First-principles data

Ra2BiFeS5 (radium bismuth iron sulfide) in No. 62 / DFT-HSE06 / calculated smallest valence-to-conduction band separation at the same k-point 2.35 eV / calculated energy gap including spin-orbit interaction 2.23 eV
SnSb2Te4 in R-3m / r2SCAN+rVV10 / volume per atom 32.5 Å³ per atom; vs expt.: volume 31.94 Å³/atom (diffraction)
BeAg2GeS4 in No. 82 / DFT-r2SCAN / magnetic moment per atom 0.00 μB per atom
InGa3O6 (indium gallium oxide) in No. 2, interstitial Cl atom / the study of a defect (r2SCAN, against HSE06's band edges) / ΔHf of the defect at EF = E_VBM + Eg/2 in its most favorable growth limit 4.10 eV / interstitial formation energy at mid-gap (elemental reference) 2.90 eV
(131) Mg6SeS5 surface in No. 12 / DFT-r2SCAN / surface energy per unit area 0.46 J/m^2
Zr2S3 (zirconium sulfide) in No. 12 / DFT-r2SCAN / volume per atom 20.5 Å³ per atom
half-Heusler PdMnSb / DFT-r2SCAN / magnetic moment per atom 1.40 μB per atom; vs expt.: saturation moment per atom 1.32 μB (C1b)
Lu2O4 in No. 12 / DFT-HSE06 / volume per atom 12.2 Å³ per atom
CaAg2Bi2 intermetallic in No. 129, (102) surface plane / DFT-r2SCAN / electron work function 3.86 eV
LiSc2O3 (lithium scandium oxide) in No. 71, (103) surface plane / r2SCAN+rVV10 / surface energy per unit area 1.26 J/m^2
orthorhombic RuZrP, interstitial H atom / DFT-r2SCAN / Δμ_tot of the cell upon incorporation of a single H atom 0.00 μB
Rb2Tl2V2O7 (rubidium thallium vanadium oxide) in No. 164 / r2SCAN+U / formation energy of a surface O vacancy 4.84 eV